Simulation summary

[r2SCAN+rVV10] Cu2GeSeS2 (space group Imm2, No. 44): bulk modulus = 80 GPa
[DFT (r2SCAN)] BaPdGe (space group P213): bulk modulus = 62 GPa
[DFT (r2SCAN)] BaIrGa6 (space group P4/mmm): bulk modulus = 79 GPa
[DFT (r2SCAN)] GdRu3B2 (space group P6/mmm, No. 191): bulk modulus = 230 GPa
[DFT (r2SCAN)] Nb3Mo (space group Fm-3m, No. 225): bulk modulus = 197 GPa; vs experiment: Nb0.75Mo0.25 (alloy, Im-3m): bulk modulus 188.8 GPa (298 K, ultrasonic pulse superposition)
[r2SCAN+rVV10] La3Ga3Al (space group Imm2): bulk modulus = 56 GPa
[r2SCAN+U+rVV10] Li8Fe4O11 (space group P1): bulk modulus = 101 GPa
[r2SCAN+rVV10] Ra4Bi2O (space group I4mm): bulk modulus = 31 GPa
[r2SCAN+rVV10] tetragonal scheelite BiVO4 (space group I41/a): bulk modulus = 145 GPa; vs experiment: BiVO4 (C2/c): bulk modulus 150 GPa
[r2SCAN+U] Zn2Fe3GaO8 (space group R-3m): bulk modulus = 187 GPa
[r2SCAN+rVV10] Ba2Sn3O8 (space group C2/m, No. 12): bulk modulus = 110 GPa
[r2SCAN+rVV10] CuSbS3 (space group P21/c): bulk modulus = 32 GPa
[DFT (r2SCAN)] EuIrSi3 (space group I4mm, No. 107): bulk modulus = 122 GPa
[DFT-PBEsol] Ge5Te6 (space group R-3m, No. 166): bulk modulus = 44 GPa
[DFT (r2SCAN)] Ni2Si (space group I4/mmm): bulk modulus = 186 GPa; vs experiment: Ni2Si (Pbnm, Pnma): bulk modulus 147 GPa (third-order Birch-Murnaghan fit to 75 GPa, X-ray diffraction)
[r2SCAN+U] NaFeSnO4 (space group Pnma, No. 62): bulk modulus = 127 GPa
[r2SCAN+rVV10] Sb4Te2Se (space group R-3m, No. 166): bulk modulus = 33 GPa
[r2SCAN+rVV10] HfPdCuIn (space group F-43m): bulk modulus = 154 GPa
[r2SCAN+rVV10] orthorhombic CaTiO3 (space group Pnma, No. 62): bulk modulus = 195 GPa; vs experiment: bulk modulus 180.6 GPa (X-ray diffraction in a diamond-anvil cell)
[r2SCAN+rVV10] Pb9TiO11 (space group P4, No. 75): bulk modulus = 34 GPa
[DFT (r2SCAN)] V6O13 (space group Fmmm, No. 69): bulk modulus = 184 GPa
[DFT (r2SCAN)] Sr3Ga4O9 (space group P-1, No. 2): bulk modulus = 82 GPa
[DFT-PBEsol] Sr5Hg2 (space group C2/c, No. 15): bulk modulus = 19 GPa
[r2SCAN+rVV10] DyHCl2 (space group P21/m, No. 11): bulk modulus = 25 GPa
[r2SCAN+U] Na3V3O8 (space group C2/c, No. 15): bulk modulus = 69 GPa
[DFT (r2SCAN)] Pd4ZnAl3 (space group R3): bulk modulus = 161 GPa
[DFT (r2SCAN)] Ga2SnO4 (space group Ama2, No. 40): bulk modulus = 61 GPa
[DFT (r2SCAN)] WNi6Al (space group P4/mmm, No. 123): bulk modulus = 231 GPa
[r2SCAN+rVV10] CaMgPb (space group Pnma): bulk modulus = 42 GPa
[DFT (r2SCAN)] GdSbTe3 (space group R3m, No. 160): bulk modulus = 23 GPa
[r2SCAN+rVV10] chalcopyrite CuGaS2 (space group I-42d, No. 122): bulk modulus = 89 GPa; vs experiment: bulk modulus 96 GPa (gallite, isothermal, static compression)
[r2SCAN+rVV10] Sr3InRhO6 (space group R-3c, No. 167): bulk modulus = 125 GPa